DFT results

| Formula | Space group | Case | Method | Volume per atom [Å3/atom] | experiment |
|---|---|---|---|---|---|
| alpha-gallium arsenate | - | - | PBE+D3 | 13.9 | volume 13.61 Å³/atom (173 K, diffraction) |
| rock-salt SmS | Fm-3m | 4f electrons in the valence | HSEsol | 25.6 | volume 23.15 Å³/atom (diffraction) |
| double perovskite tricalcium tungstate | - | - | r²SCAN | 12.8 | volume 12.91 Å³/atom (diffraction) |
| AlN | F-43m | - | r2SCANh | 10.4 | AlN (P63mc): volume 10.43 Å³/atom (diffraction) |
| triclinic copper tungstate | - | - | PBE+U | 12.0 | volume 11.02 Å³/atom (diffraction) |
| niobium pentafluoride | No. 12 | - | vdW-DF-cx | 15.5 | volume 14.72 Å³/atom (diffraction) |
| rubidium iron molybdate | No. 164 | - | PBE0 | 18.0 | - |
| ammonium dihydrogen arsenate | No. 122 | - | HSE06 | 9.7 | volume 9.53 Å³/atom (diffraction) |
| YbAgGe | No. 189 | - | PBEsol | 19.9 | volume 19.81 Å³/atom (diffraction) |
| lithium nickel phosphate | No. 62 | - | r²SCAN | 9.8 | volume 9.81 Å³/atom (diffraction) |
| CsCl-type LuIr | - | - | PBE+D3 | 18.4 | volume 18.46 Å³/atom (diffraction) |
| cesium tellurium iodide | No. 225 | - | PBE | 49.1 | - |
| η-Ti₄Ni₂O | - | - | r2SCAN+D3 | 12.6 | volume 12.98 Å³/atom (diffraction) |
| Fe₂BP₃O₁₂ | No. 176 | - | HSE06 | 11.7 | volume 11.49 Å³/atom (293 K, diffraction) |
| double perovskite barium nickel tungstate | - | - | vdW-DF2 | 14.3 | volume 13.12 Å³/atom (diffraction) |
| KAsSe₂ | No. 9 | - | HSEsol | 31.1 | KAsSe2 (P1): volume 30.79 Å³/atom (diffraction) |